First-principles data

formula  symmetry  case  theory  remark  result  observed
ordered Ca0.5Sr0.5TiO3  Pmm2  -  PBE  -  average volume per atom 12.3 Å³ per atom  -
strontium scandium copper sulfide (SrScCuS3)  Cmcm  -  r²SCAN+rVV10  -  effective mass of electrons 0.76 mₑ  -
Y3Sc4N7  Cm  -  LAK  doubtful: it includes the strain energy of another functional's geometry  energy difference ΔE with respect to the C2/m arrangement having 48% dissimilar-atom pairs 2.951 meV per atom  -
Ruddlesden-Popper Sr2TiO4  I4/mmm  at 8 GPa  PBEsol  -  average volume per atom 12.8 Å³ per atom  Sr2TiO4 (I4/mmm) at ambient pressure: volume 13.58 Å³/atom (diffraction)
NiAs-type titanium(II) sulfide  -  +2.25% biaxial strain in the (0001) plane, other dimensions held  PET-OMAD-S (machine-learned potential)  -  ΔE vs. the undeformed cell 11.91 meV per atom; direction-averaged in-plane stress σip (positive for tension) 5.638 GPa  -
K2TaNbO6  P4/mmm  -  PBEsol  -  transverse acoustic velocity vT in polycrystalline form 4.610 km/s; elastic-constant Debye temperature TD 652.5 K  -
copper iron iodide (CuFeI4)  Cm  -1.5% biaxial strain in the (001) plane  LDA  -  theoretical band gap Eg 0.00 eV  -
rutile magnesium fluoride  P4_2/mnm  +0.8% uniaxial strain along [110]  HSE06  -  theoretical band gap Eg 9.12 eV  unstrained MgF2 (P42/mnm): optical gap 11.8 eV (single crystal)
TiSiC2  P3m1  -  PBE  -  cell parameter a 3.216 Å; c 10.60 Å; ρ 3.495 g/cc; average nearest-neighbor distance 1.944 Å  -
titanium niobium oxide (TiNbO4)  Cmmm  +2.25% shear strain between [001] and [010]  MACE-MPA-0 (machine-learned potential)  -  ΔE vs. the undeformed cell 1.515 meV per atom; shearing stress 1.874 GPa  -
LiNiI4  -  sheet  LDA  -  average DOS within approximately ±0.4 eV of the Fermi level 0.809 states/eV per atom  -
CaPd2Ge2  I4/mmm  +3% biaxial strain in the (001) plane  PBE  -  average volume per atom 19.7 Å³ per atom  -
TiWO5  Pmn21  -  r²SCAN  -  theoretical minimum direct band gap 2.192 eV  -
yttrium scandium nitride (Y2Sc3N5)  R-3m  -  SevenNet-l3i5 (machine-learned potential)  -  Hill shear modulus 118.5 GPa; E_VRH 290.2 GPa; c11 332.7 GPa; c12 99.17 GPa; c13 91.95 GPa; c33 346.0 GPa  -
HfTiSi2  Cmmm  -  PBEsol  -  cell parameter a 3.749 Å; b 4.412 Å; c 7.581 Å; ρ 7.482 g/cc; average nearest-neighbor distance 2.632 Å  -
molybdenum rhenium sulfide (MoReS4)  R3m  -  r²SCAN+D3(BJ)  -  average volume per atom 18.0 Å³ per atom  -
GaAlO3  R3c  -  AM05  -  direction-averaged hole mass mh (harmonic mean) 1.536 mₑ  -
cobalt gallate  Fd-3m  on the lattice of MnGa2O4  vdW-DF-cx  -  net magnetization 0.00 μ_B/atom  -
BaGa2Si2O8  P-3  -  PBEsol  -  formation energy -2.61 eV per atom  -
Zn3Mn  Pm-3m  -  LDA  not the ground state  average volume per atom 12.2 Å³ per atom  volume 14.38 Å³/atom (diffraction)
hexagonal diamond silicon  -  -  EDIP (force field)  without LO-TO splitting  highest Γ-point phonon frequency 624 cm⁻¹  highest zone-centre phonon 516 cm⁻¹ (4-layer polytype, powder, Raman at room temperature)
VMoSe4  -  sheet, on the lattice of WMoSe4  PBE  -  net magnetization 0.13 μ_B/atom  -
Pt3Se4Te2  C2/m  at 0.5 GPa  PBE  -  largest Pt–ligand distance in the first coordination shell 2.682 Å; ΔV/V -2.295 %  -
Pt-Al compound Pt2Al3  P-3m1  -  r²SCAN  -  average DOS within approximately ±0.2 eV of the Fermi level 0.164 states/eV per atom; melting temperature Tm 1820 K  melting point 1800 K (thermal analysis)